DFT-r2SCAN run on orthorhombic Ti32PtBa7O72 (#38) finished: V/N = 12.4 A^3/atom
an estimate of Ce³⁺'s light (PBEsol ΔSCF and a learned potential's force constants) run on monoclinic GdNaI4 (#10) finished: estimated Stokes shift of the Ce³⁺ emission = 0.23 eV, estimated FWHM of each of the two Ce³⁺ emission bands at 300 K = 183 meV
DFT-r2SCAN run on trigonal Nb6Zr3NaN6S6 (#162) finished: formation enthalpy = -1.51 eV/atom
the RPA on formation and cohesion (on r2SCAN's orbitals) run on tetragonal PdNiTa (#129) finished: formation energy from exact exchange plus RPA correlation (EXX+RPA) = -0.37 eV/atom, RPA cohesive energy = 5.67 eV/atom
DFT-PBEsol run on hexagonal Zr5Ge3O (#193), (11-22) facet finished: surface energy = 1.82 J/m^2
DFT-r2SCAN run on monoclinic OsCeSr2O6 (#14) finished: magnetization M = 0.00 Bohr magnetons per atom
DFT-r2SCAN run on trigonal WV13Ta6S38 (#147) (remark: the magnetic order is undecided) finished: magnetization M = 0.00 Bohr magnetons per atom
DFT-r2SCAN run on trigonal In2Ca3Te4 (#164) finished: density ρ = 4.87 g/cm³, decomposition energy (negative if stable) = 33 meV per atom, cohesion energy = 3.59 eV/atom
DFT-r2SCAN run on Ba2MgAu3 (Pmmn) finished: V/N = 29.0 A^3/atom
r2SCAN+U run on monoclinic ThBi2O5 (#12) finished: density ρ = 9.16 g/cm³
DFT-r2SCAN run on trigonal Ta2ZnO6 (#147) finished: electronic part of the relative permittivity at the r²SCAN level = 4.70
band alignment in G0W0 (on r2SCAN's bands) run on monoclinic CaBaSi2N4 (#14), (100) facet finished: IP (G0W0, most stable surface) = 2.59 eV, electron affinity χ at the G_0W_0 level = -2.46 eV